Computed values

compound  space group  system  theory  remark  result  experiment
In₄Ga₂TeSe₅  No. 8  -  PET-OMat-S+D3(BJ) (machine-learned potential)  -  shear modulus (Hill average) 15.69 GPa; Young's modulus (Hill average) 39.52 GPa; Poisson's ratio (Hill average) 0.259  -
TiMoS4  Pm  sheet, 2 layers  DFT (LDA)  -  density of states within about 0.2 eV of the Fermi level 0.548 states/eV per atom  -
ordered Ba₀.₅Sr₀.₅TiTe₃  No. 187  -  PW91  doubtful: it includes the strain energy of another functional's geometry  formation energy -1.02 eV per atom  -
ordered Mg₀.₇₅Zn₀.₂₅Se  No. 221  -  SCAN  -  computed band gap 0.00 eV  -
SnNbS₄  No. 156  point defect In_{Nb}, 1 in 4  DFT (LDA)  -  density of states within about 0.4 eV of the Fermi level 0.246 states/eV per atom  -
CaF2  Pnma  (010) surface, 3.6 Å film  DFT-r2SCAN  -  surface energy 0.44 J/m²  CaF2 (Fm-3m): surface energy 0.45 J/m² (298 K)
NbW₂S₆  -  free-standing 2D crystal  GFN1-xTB (tight binding)  -  density of states within about 0.4 eV of the Fermi level 0.488 states/eV per atom  -
In2Al2Se3Te3  -  sheet  DFT-PBE  doubtful  electron affinity 5.10 eV  -
hcp Ag  P63/mmc  (0001) surface, 11.8 Å film  DFT-PBEsol  -  work function 4.67 eV  Ag (phase not stated): work function 4.64 eV (one particular crystal face)
Mo₃S₄SeTe  No. 8  point defect I_{S} (site 1 of 4), 1 in 20  r²SCAN+rVV10  -  substitution energy 2.32 eV  -
4H-copper(0001) surface  No. 194  10.3 Å film  RPBE  doubtful: it includes the strain energy of another functional's geometry  surface energy 1.07 J/m²  Cu (Fm-3m): mean surface energy 1.65 J/m² (solid-vapor)
HfSiSe  P4/nmm  (100) surface, 8.9 Å film  DFT-PBE  -  surface energy 1.72 J/m²  -
BaAl₂Te₄(100) surface  No. 97  8.5 Å film  PBE+D4  doubtful: it includes the strain energy of another functional's geometry  surface energy 0.33 J/m²  -
Ga₃Al₃As₅Sb  No. 156  -  DFT-PBE  -  lattice constant a 4.106 Å; lattice constant c 20.33 Å  -
GaAl3PSbAs2  Amm2  neutral Al vacancy (next to 2 As, 1 P and 1 Sb), 32-atom cell  DFT-PBE  -  mean outward shift of the defect site's first shell of neighbours -0.237 Å; largest shift of a host atom 0.755 Å  -
Ti₈C₅  No. 166  neutral point defect V_{Ti} (3-fold site), 26-atom cell  DFT-PBEsol  -  density of states within about 0.4 eV of the Fermi level 0.603 states/eV per atom  -
wurtzite aluminium nitride  No. 186  -  DFT-PBEsol  -  formation energy -1.52 eV per atom  formation enthalpy -76.1 kcal/mol (298 K, dissociation pressure)
Au₄Ag(001) surface  No. 12  12.3 Å film  DFT-PBE  -  density of states within about 0.2 eV of the Fermi level 0.290 states/eV per atom  -
ordered Cd₀.₅Zn₀.₅SnO₃  No. 146  point defect Ge_{Sn} (site 1 of 2), 1 in 8  DFT-r2SCAN  -  computed widest gap near the Fermi level 1.984 eV; computed gap between filled and empty levels 1.984 eV  -
HfSiO₄ (hafnium(IV) silicate)  No. 14  (001) face, 7.5 Å film  HSE06@PBE  -  computed smallest direct gap 4.931 eV  -
In4Ga2P3As3  P3m1  -  PBEsol+D3  -  formation energy -0.23 eV per atom  -
K₂PtS₂(010) surface  No. 71  6.9 Å film  DFT (LDA)  -  surface energy 0.52 J/m²  -
face-centered cubic aluminium(311) surface  -  10.9 Å film  WC  -  density of states within about 0.2 eV of the Fermi level 0.440 states/eV per atom  -
ordered In₀.₄Al₀.₆As₀.₈Sb₀.₂  No. 8  -  PET-OMAD-S (machine-learned potential)  -  formation energy -0.27 eV per atom  -
YSc2InN4  I-4m2  -  DFT-PBE  -  bulk modulus 175 GPa  -
NiSi2  Fm-3m  (111) surface, 9.3 Å film  DFT (LDA)  -  work function 4.64 eV  NiSi2 (Fm-3m): work function 5.03 eV
CaCN₂ (calcium carbodiimide)  No. 166  neutral point defect Cuᵢ, 32-atom cell  DFT-r2SCAN  -  computed widest gap near the Fermi level 2.060 eV; computed gap between filled and empty levels 0.000 eV  -
CrMnTe₂(112̄0) surface  No. 164  4.1 Å film  DFT-PBEsol  -  density of states within about 0.2 eV of the Fermi level 0.995 states/eV per atom; spin polarisation near the Fermi level 31.07 %; largest spin moment on one atom 3.679 μB  -
InVC₂  No. 160  neutral point defect Fᵢ, 28-atom cell  DFT-PBEsol  -  largest shift of a host atom 0.276 Å  -
ordered In₀.₅Ga₀.₅Sb(112̄0) surface  No. 156  8.9 Å film  PBE+D3  -  ionization potential 4.68 eV  -
In6AlP5As2  R3m  -  PET-OMAD-S (machine-learned potential)  -  formation energy -0.23 eV per atom  -
hexagonal lanthanum sesquioxide(0001) surface  -  12.1 Å film  r²SCAN+rVV10  -  computed band gap 4.44 eV  bulk La2O3 (P-3m1): band gap 5.5 eV (optical edge)